DFT results

HSE06 hybrid DFT gives AsCsK2O4 [I-42m] a theoretical band-gap energy of 5.22 eV. HSE06+BSE gives sinoite (disilicon dinitride oxide) (+1.2% shear strain between [100] and [001]) a lowest direct exciton binding energy of 0.516 eV and a refractive index at λ = 589 nm from the Bethe–Salpeter equation of 1.860. Experiment gives unstrained Si2N2O (Cmc21) a refractive index of 1.74 (at 589 nm, least principal value). GGA-PBEsol gives S2SeZn3 [P6_3mc] (at 2 GPa) a volumetric strain of -2.552 %. rVV10 gives C3H9ClSi [P2_1/m] (+3.6% shear strain between [001] and [010]) (remark: doubtful) a directionally averaged hole effective mass (harmonic mean) of 1.948 m_e. AM05 gives ScCoZn [Imma] (+2% biaxial strain in the (100) plane) a near-Fermi-level density of states (DOS, window half-width ≈ 0.2 eV) of 0.681 states/eV per atom. rMGGAC predicts that HfN2O8Pb [P-3] (remark: doubtful) has a directionally averaged hole effective mass (harmonic mean) of 2.289 m_e. r2SCAN meta-GGA predicts that In5Sn2 [C2/m] has an atomic volume of 26.7 Å³/atom. EAM (force field) predicts that AlAu6Co [P4/mmm] (remark: not the ground state) has a bulk modulus of 154 GPa.